First-principles data

Fe$_{9}$NiPdPt [Amm2, #38], neutral interstitial H atom, 24-atom cell, from the pure elements / SevenNet-l3i5 (machine-learned potential) / formation enthalpy: 0.12 eV
cubic perovskite BaO$_{3}$Sn / r2SCAN+SOC / mean atomic volume: 14.1 Å³ per atom; vs measured: volume 13.87 Å³/atom (diffraction)
Fe$_{4}$GaZn(110) surface [C2/m, #12], 14.0 Å film / r²SCAN (remark: doubtful) / spin polarisation in the vicinity of the Fermi level: -21.57 %
As$_{2}$SeTe$_{2}$ [R$\bar{3}$m, #166], free-standing 2D crystal, 2 layers / HSE06+D3 / VBM depth below vacuum: 5.03 eV
CdGaHgLiTe$_{4}$ [I$\bar{4}$, #82] / HSE06 / electron effective mass: 0.13 m0
Sb$_{2}$Ti$_{8}$Zn(001) surface [C2/m, #12], 6.4 Å film / HSE06 / workfunction: 3.54 eV
Mg3TiTa3N8 [R-3m], neutral N vacancy (6-fold site), 30-atom cell / OFR2 / density of electronic states g(E) within roughly 0.4 eV on either side of the Fermi level: 0.203 states/eV per atom
Cd$_{2}$STe$_{5}$Zn$_{4}$ [Cm, #8] / Stillinger-Weber (force field) / bulk modulus B: 54 GPa